DFT results

HSE run on W2La2O9 (P-1), substitutional praseodymium on the lanthanum site (site 1 of 2), 1 out of 4 (remark: doubtful) finished: computed widest gap near the Fermi level = 4.284 eV, computed gap between filled and empty levels = 4.284 eV, net spin moment of the cell = 2 μB, largest spin moment on one atom = 1.897 μB
r2SCAN+rVV10 run on rhombohedral BiBaO3 finished: computed widest gap near the Fermi level = 0.357 eV, computed gap between filled and empty levels = 0.357 eV
CAM-B3LYP run on In4Al3P5Sb2 (Cm), As substituting for Sb (next to 3 Al and 1 In), 1 in 4 finished: computed widest gap near the Fermi level = 3.574 eV, computed gap between filled and empty levels = 3.574 eV
GGA-PBEsol run on As2Te3, free-standing 2D crystal finished: computed widest gap near the Fermi level = 0.608 eV, computed gap between filled and empty levels = 0.608 eV
GGA-PBEsol run on LiVF6 (C2/m), O substituting for F (site 2 of 2), 4.17% O finished: computed widest gap near the Fermi level = 1.384 eV, computed gap between filled and empty levels = 0.858 eV
HSE run on MnAg2GeS4 (I-4), substitutional arsenic on the sulfur site, 1 out of 16 finished: computed widest gap near the Fermi level = 0.963 eV, computed gap between filled and empty levels = 0.312 eV, net spin moment of the cell = 1 μB, largest spin moment on one atom = 4.437 μB
HSE run on NbCa2N3 (Cmc21), neutral calcium vacancy, 36-atom simulation cell finished: computed widest gap near the Fermi level = 2.479 eV, computed gap between filled and empty levels = 0.217 eV, net spin moment of the cell = 2 μB, largest spin moment on one atom = 0.593 μB
HSE run on GdBaCl5 (C2/c), neutral chlorine vacancy (site 1 of 3), 28-atom simulation cell finished: computed widest gap near the Fermi level = 4.895 eV, computed gap between filled and empty levels = 0.192 eV, net spin moment of the cell = 29 μB, largest spin moment on one atom = 7.147 μB
r²SCAN run on Al4P2AsSb (Amm2), substitutional tellurium on the arsenic site, 1 out of 6 finished: computed widest gap near the Fermi level = 0.657 eV, computed gap between filled and empty levels = 0.000 eV
HSE run on RbRuCl6 (R-3m) finished: computed widest gap near the Fermi level = 1.821 eV, computed gap between filled and empty levels = 1.821 eV, largest spin moment on one atom = 2.041 μB
GGA-PBEsol run on Y2BaO4 (Cmcm), substitutional scandium on the barium site, 1 out of 4 finished: computed widest gap near the Fermi level = 2.794 eV, computed gap between filled and empty levels = 0.000 eV
HSE run on Pb2Cd6S3Se5 (Cm) finished: computed widest gap near the Fermi level = 0.835 eV, computed gap between filled and empty levels = 0.835 eV
HSE run on TlYP2Se6 (P21) finished: computed widest gap near the Fermi level = 2.382 eV, computed gap between filled and empty levels = 2.382 eV
PBE0+SOC run on HgCd3Se2Te2 (Amm2) finished: computed widest gap near the Fermi level = 1.207 eV, computed gap between filled and empty levels = 1.207 eV
DD-PBE0 run on RhKRb2Cl6 (P-3m1), substitutional tellurium on the chlorine site, 1 out of 18 finished: computed widest gap near the Fermi level = 3.412 eV, computed gap between filled and empty levels = 3.412 eV, net spin moment of the cell = 1 μB, largest spin moment on one atom = 0.478 μB
HSE run on BaNiO2 (Cmcm), Au substituting for Ni, 1 in 8 finished: computed widest gap near the Fermi level = 1.281 eV, computed gap between filled and empty levels = 1.091 eV, net spin moment of the cell = 1 μB, largest spin moment on one atom = 0.356 μB
GGA-PBEsol run on Sn3GeS4Se4, neutral S-on-Se antisite (site 3 of 4) in a sheet, 36-atom cell finished: computed widest gap near the Fermi level = 0.487 eV, computed gap between filled and empty levels = 0.487 eV
r2SCAN+rVV10 run on NbGaO4 (C2/m), substitutional zinc on the gallium site, doped with 16.7% zinc finished: computed widest gap near the Fermi level = 3.511 eV, computed gap between filled and empty levels = 0.403 eV
HSE run on SiO2 (I-42d), substitutional lithium on the silicon site, doped with 25% lithium finished: computed widest gap near the Fermi level = 3.519 eV, computed gap between filled and empty levels = 0.000 eV, net spin moment of the cell = 3 μB, largest spin moment on one atom = 0.615 μB; vs measured: undoped SiO2 (phase not stated): band gap = 9.0 eV (indirect)
HSE run on Ta2VO6 (P42/mnm), Nb substituting for Ta, 1 in 8 (remark: not the ground state) finished: computed widest gap near the Fermi level = 1.326 eV, computed gap between filled and empty levels = 1.326 eV, net spin moment of the cell = 12 μB, largest spin moment on one atom = 2.340 μB
HSE run on LaCsTe2 (P63/mmc) finished: computed widest gap near the Fermi level = 2.313 eV, computed gap between filled and empty levels = 2.313 eV
HSE run on Ca3Mn2O7 (Cmc21) (remark: not the ground state) finished: computed widest gap near the Fermi level = 1.873 eV, computed gap between filled and empty levels = 1.873 eV, largest spin moment on one atom = 2.694 μB; vs measured: band gap = 1.29 eV (polycrystal, 295 K, diffuse reflectance)
HSE run on Al2Ca2O5 (Ima2), substitutional molybdenum on the aluminum site (6-fold site), 1 out of 8 finished: computed widest gap near the Fermi level = 2.889 eV, computed gap between filled and empty levels = 2.889 eV, net spin moment of the cell = 3 μB
GW (G₀W₀@PBEsol) run on MoLa2O6 (I41/acd) finished: computed widest gap near the Fermi level = 4.624 eV, computed gap between filled and empty levels = 4.624 eV; vs measured: optical gap = 3.65 eV (at an unstated temperature, by reflection spectroscopy, on a powder)
HSE run on Cd4Mg2SeTe5 (P3m1), neutral cadmium on the tellurium site (site 2 of 5), 48-atom simulation cell finished: computed widest gap near the Fermi level = 0.918 eV
HSE run on Ag2SnSe3 (Fdd2), neutral Ag vacancy (site 3 of 3), 24-atom cell finished: computed widest gap near the Fermi level = 0.422 eV, computed gap between filled and empty levels = 0.000 eV; vs measured: undoped Ag2SnSe3 (phase not stated): band gap = 0.81 eV (293 K, photoelectric measurements)
HSE12 run on Be2SSe (P-4m2), substitutional phosphorus on the sulfur site, 1 out of 16 finished: computed widest gap near the Fermi level = 2.252 eV, computed gap between filled and empty levels = 1.076 eV, net spin moment of the cell = 1 μB, largest spin moment on one atom = 0.267 μB
DFT-LDA run on W3MoS2Se6 (P3m1) finished: computed widest gap near the Fermi level = 0.495 eV, computed gap between filled and empty levels = 0.495 eV
HSE run on SnSrO3 (Imma), substitutional platinum on the tin site, 1 out of 6 finished: computed widest gap near the Fermi level = 3.289 eV, computed gap between filled and empty levels = 3.289 eV; vs measured: undoped SnSrO3 (Pnma): band gap = 3.93 eV
r2SCAN+D3(BJ) run on Ca2TeCl2 (P-3m1) finished: computed widest gap near the Fermi level = 3.083 eV, computed gap between filled and empty levels = 3.083 eV
HSE run on Ga3Al3N2P4 (Pm), neutral Ga-on-Al antisite (site 2 of 3), 24-atom cell finished: computed widest gap near the Fermi level = 0.996 eV, computed gap between filled and empty levels = 0.996 eV
vdW-DF3-opt1 run on defect stannite Ga2ZnSe4 (I-42m) finished: computed widest gap near the Fermi level = 1.041 eV, computed gap between filled and empty levels = 1.041 eV; vs measured: band gap = 2.44 eV (defective stannite, single crystal, 0 K, temperature-dependent optical absorption)